First-principles data

Crystal	Space group	Case	Method	Remark	Result	lab value
W2Si	I4/mcm	-	LDA	-	density of states within about 0.2 eV of the Fermi energy 0.586 states/eV per atom	-
CsScSeTe	R3m	-	HSE06	-	calculated E_g^dir 2.254 eV	-
CuGaC4PN3	R3m	-	r2SCAN+D3(BJ)-ATM	doubtful	m_e* 1.95 mₑ	-
Ba2O2Te	C2/m	-	HISS	-	m_e* 0.42 mₑ	-
Ti6Ga2C	Fm-3m	-	PBEsol	-	density of states within about 0.2 eV of the Fermi energy 1.230 states/eV per atom; spin polarization near the Fermi level -23.65 %; Hill shear modulus 36.56 GPa; VRH Young's modulus 100.9 GPa; largest local spin magnetic moment μ_spin 0.176 Bohr magnetons; Poisson's ratio (Hill) 0.380	-
GaAlPSb	Pmm2	-	PBEsol	-	formation energy -0.24 eV/atom	-
Li7O2Cl3	I4/mmm	at a pressure of 3 GPa	r2SCAN	-	dilatation ΔV/V -5.321 %	-
FeN4	P-1	-1% (001) biaxial strain	PBEsol+DMFT	-	max. long-lived d moment (PM state) 0.235 Bohr magnetons; instantaneous d-shell moment (maximum over sites) 1.328 Bohr magnetons; quasiparticle mass enhancement 1.413	-
Sb2Se2BrCl	Cm	-	LDA	-	m_h* (harmonic average over directions) 0.560 mₑ; ω_max(Γ) of the simulation cell 232.8 1/cm; ΔH_mix relative to SbSeCl (P63mc) and SbSeBr (P63mc) 1.927 meV/atom	-
BaAsPN4	Cc	-	PBEsol	-	lowest ω_opt(Γ) (< 0 if imaginary) 85.68 1/cm; average high-frequency dielectric constant 5.174; directionally averaged long-wavelength refractive index 2.275	-
Cd3HgS2Te2	R3m	-	rMS-RPBEl	doubtful: it includes the strain energy of another functional's geometry	formation energy -0.38 eV/atom	-
NbPdSi	P63/mmc	-	mBEEF	-	volume per atom 14.9 Å3/atom	-
In4SiO8	C2/m	-	HSE06	-	calculated band gap 2.76 eV	-
BaTiP2S8	P-3	+4.5% (0001) biaxial strain	DD-RSH-CAM	-	calculated band gap 1.78 eV	-
cubic antiperovskite Sr3SnO	-	-1.2% (001) biaxial strain	r2SCAN	-	volume per atom 26.8 Å3/atom	-
AgIn	P4/nmm	-	HSE06	-	density of states within about 0.2 eV of the Fermi energy 0.359 states/eV per atom	-
Cs2Be2Br5Cl	Cm	-	PBEsol	-	incompressibility 9 GPa	-
ordered V5In0.5Ga0.5	C2/m	-	HSE06	-	volume per atom 13.8 Å3/atom	-
In2AlBP4	Amm2	-	HSE06	-	calculated E_g^dir 1.015 eV	-
ScNbO4	Cmc21	+2.4% (001) biaxial strain	PET-MAD-S 1.6 (machine-learned potential)	-	energy relative to the unstrained structure 12.44 meV/atom; ⟨σ_∥⟩ (tension positive) 6.231 GPa	-
VMo2S5Se	P3m1	-	PBEsol	-	density of states within about 0.2 eV of the Fermi energy 0.228 states/eV per atom; spin polarization near the Fermi level -40.87 %; largest local spin magnetic moment μ_spin 0.841 Bohr magnetons	-
TiSi2-type RuAl2	-	-	N12-SX	-	calculated band gap 0.76 eV	band gap 0.3 eV (polycrystal, 95% dense, Arrhenius fit of resistivity above 500 K)
Zn2Cd2STe3	C2	-	r2SCAN	-	ε_s 10.7	-
KRhSe2	P-3m1	-	LDA+SOC	-	m_h* (harmonic average over directions) 1.449 mₑ	-
Re2CoZn	P4mm	on the lattice of Mn2CoZn	PET-OMat-S (machine-learned potential)	without LO-TO splitting	highest-frequency Γ mode without LO–TO splitting 290 1/cm	-
YInSc2B2N6	Cm	-	PBEsol	without LO-TO splitting	highest-frequency Γ mode without LO–TO splitting 1360 1/cm	-
Ti6InSn	Pm-3	-	PBEsol	-	volume per atom 17.3 Å3/atom	-
SnHg3Se2Te2	Fmm2	-	r2SCAN	-	lowest ω_opt(Γ) (< 0 if imaginary) 26.65 1/cm	-
TaRh2Al	P4/mmm	-	HISS	without LO-TO splitting	highest-frequency Γ mode without LO–TO splitting 354 1/cm	-
AlB4N5	I-4	-	PET-MAD-S 1.6 (machine-learned potential)	-	Hill shear modulus 274.0 GPa; VRH Young's modulus 658.4 GPa; single-crystal elastic constant C11 688.6 GPa; single-crystal elastic constant C12 180.5 GPa; single-crystal elastic constant C13 228.4 GPa; single-crystal elastic constant C33 656.5 GPa	-
Ge3Si	P-4m2	-	PBEsol	-	volume per atom 22.0 Å3/atom	-
Cs2SI4Br2	I4/mmm	-	PBEsol	doubtful: the gap is so narrow that the bands may be inverted	m_e* 0.22 mₑ	-